{"formula": "GeSb2Se4", "sg": "R-3m", "case": "shear strain of +2.25% between the [11-20] and [0001] directions", "xc": "DFT (PBEsol)", "strain-induced change in total energy [meV atom⁻¹]": 1.380, "τ [GPa]": 0.824}
{"formula": "InAuAg2", "sg": "Fm-3m", "xc": "DFT (PBEsol)", "D(E) averaged from about 0.2 eV below to about 0.2 eV above EF [states/eV per atom]": 0.286, "mean Fermi velocity ⟨vF⟩ [10⁵ m/s]": 12.66}
{"formula": "Mn21Ge2C6", "sg": "Fm-3m", "xc": "DFT (PBE)", "volume per atom [Å³ per atom]": 9.9}
{"formula": "Cu3Ag2", "sg": "R-3m", "case": "shear strain of +3.38% between the [1-100] and [0001] directions", "xc": "AM05", "D(E) averaged from about 0.2 eV below to about 0.2 eV above EF [states/eV per atom]": 0.289}
{"formula": "beta-quartz silica", "case": "under 2.5 GPa pressure", "xc": "DFT (PBE)", "CBM effective mass [mₑ]": 0.52, "measured": "SiO2 (amorphous): electron mass 0.5 m_e (film, tunnelling effective mass, thermally grown thin oxide, Fowler-Nordheim tunnelling)"}
{"formula": "Ga3InTe2Se2", "sg": "P3m1", "xc": "PBEsol+D3(BJ)", "volume per atom [Å³ per atom]": 26.6}
{"formula": "ordered GaSe0.5S0.5", "sg": "P-6m2", "case": "+2% strain along the [1-100] axis, no transverse cell relaxation", "xc": "GLLB-SC", "hole eff. mass (directional harmonic avg.) [mₑ]": 0.358}
{"formula": "InAlAsBi", "sg": "Pm", "xc": "SevenNet-0 (machine-learned potential)", "lowest ω_opt(Γ) (< 0 if imaginary) [cm^-1]": 35.11}
{"formula": "Fe2SrP2", "sg": "I4/mmm", "xc": "DFT (PBEsol)", "calculated density [g/cm^3]": 5.470, "mean distance to the closest neighbouring atom [Å]": 2.374, "a [Å]": 3.780, "lattice parameter c [Å]": 11.10, "⟨dNN⟩ (Sr site, 22-fold coordination) [Å]": 3.410, "measured": "a = 3.825, c = 11.612 Å (crystal structure determination)"}
{"formula": "PdPtSe2S2", "case": "sheet, +0.75% uniaxial strain along a shortest lattice vector", "xc": "SCAN", "CBM depth below vacuum [eV]": 4.10}
{"formula": "CdRb2Se2O6", "sg": "R-3m", "xc": "PW91", "remark": "doubtful: it includes the strain energy of another functional's geometry", "heat of formation [eV atom⁻¹]": -1.26}
{"formula": "In2GaAlO6", "sg": "P-6m2", "xc": "DFT (PBE)", "a [Å]": 3.326, "lattice parameter c [Å]": 12.10, "calculated density [g/cm^3]": 6.050, "mean distance to the closest neighbouring atom [Å]": 1.982}
{"formula": "2H-zinc sulfide", "case": "-3% [1-100] uniaxial strain", "xc": "Stillinger-Weber (force field)", "strain-induced change in total energy [meV atom⁻¹]": 4.138, "tension-positive uniaxial stress [GPa]": -2.294}
{"formula": "HfGeO4", "sg": "P4/mmm", "case": "on the lattice of HfZrO4", "xc": "DFT (PBE)", "mean distance to the closest neighbouring atom [Å]": 2.195, "⟨dNN⟩ (Ge site, 8-fold coordination) [Å]": 2.190}
{"formula": "AlInCu2S4", "sg": "P-3m1", "xc": "MACE-MPA-0 (machine-learned potential)", "bulk elastic modulus [GPa]": 63}
{"formula": "PbSi5N8", "sg": "Pm", "xc": "HSE06 hybrid DFT", "calculated minimum direct energy gap [eV]": 2.922}
{"formula": "AlBAs2", "sg": "P-6m2", "xc": "PBE+D3(BJ)", "volume per atom [Å³ per atom]": 22.4}
{"formula": "ZrAl4C4", "sg": "P-3m1", "xc": "PET-MAD-S 1.6 (machine-learned potential)", "volume per atom [Å³ per atom]": 11.8}
{"formula": "AlB2N3", "sg": "Amm2", "xc": "PBE+D3(BJ)", "a [Å]": 6.701, "lattice constant b [Å]": 2.698, "lattice parameter c [Å]": 14.44, "calculated density [g/cm^3]": 2.305, "mean distance to the closest neighbouring atom [Å]": 1.546}
{"formula": "AlB2P3", "sg": "P3m1", "xc": "PW91", "calculated minimum direct energy gap [eV]": 1.491}
{"formula": "Pb2HfTiO6", "sg": "R3m", "xc": "DFT (PBE)", "CBM effective mass [mₑ]": 1.34}
{"formula": "Zn2Ga", "sg": "I4/mmm", "xc": "DFT (PBEsol)", "calculated density [g/cm^3]": 7.276, "mean distance to the closest neighbouring atom [Å]": 2.719, "a [Å]": 2.776, "⟨dNN⟩ (Zn site, 12-fold coordination) [Å]": 2.768}
{"formula": "Cu3InO2", "sg": "R-3m", "case": "biaxially strained by +3.6% in the (0001) plane", "xc": "PW91", "volume per atom [Å³ per atom]": 16.8}
{"formula": "ZrH4", "sg": "Cmcm", "xc": "DFT-LDA", "remark": "doubtful: it includes the strain energy of another functional's geometry", "heat of formation [eV atom⁻¹]": -0.30}
{"formula": "Sr4As2O", "sg": "I4/mmm", "case": "+3% [110] uniaxial strain", "xc": "DFT (PBEsol)", "remark": "doubtful", "ε∞ (isotropic average)": 8.650}
{"formula": "GeBi2Te4", "case": "sheet", "xc": "DFT-LDA", "remark": "without LO-TO splitting", "highest optical phonon frequency at Γ [cm^-1]": 160}
{"formula": "Rb4Sb3Br3", "sg": "Cm", "xc": "DFT (PBEsol)", "heat of formation [eV atom⁻¹]": -0.95}
{"formula": "LiNbO2", "sg": "P63/mmc", "case": "at 1.5 GPa", "xc": "PET-OMat-S (machine-learned potential)", "volume per atom [Å³ per atom]": 9.7, "measured": "LiNbO2 (P63/mmc) at ambient pressure: volume 9.66 Å³/atom (diffraction)"}
{"formula": "AlWCr2N4", "sg": "P3m1", "xc": "MACE-MPA-0 (machine-learned potential)", "elastic stiffness constant C44 [GPa]": 87.74, "ν_VRH": 0.294, "longitudinal acoustic velocity (polycrystalline average) [km/s]": 6.947, "vt (polycrystal) [km/s]": 3.754, "ΘD (elastic) [K]": 601.9}
{"formula": "NiPtTi", "sg": "Imm2", "xc": "DFT (PBE)", "volume per atom [Å³ per atom]": 14.0}
{"formula": "NiAs-type titanium arsenide", "xc": "DFT (PBEsol)", "D(E) averaged from about 0.2 eV below to about 0.2 eV above EF [states/eV per atom]": 0.793, "mean Fermi velocity ⟨vF⟩ [10⁵ m/s]": 3.045}
{"formula": "SnCuPd2", "sg": "P3m1", "case": "under 8 GPa pressure", "xc": "DFT (PBEsol)", "D(E) averaged from about 0.4 eV below to about 0.4 eV above EF [states/eV per atom]": 0.495}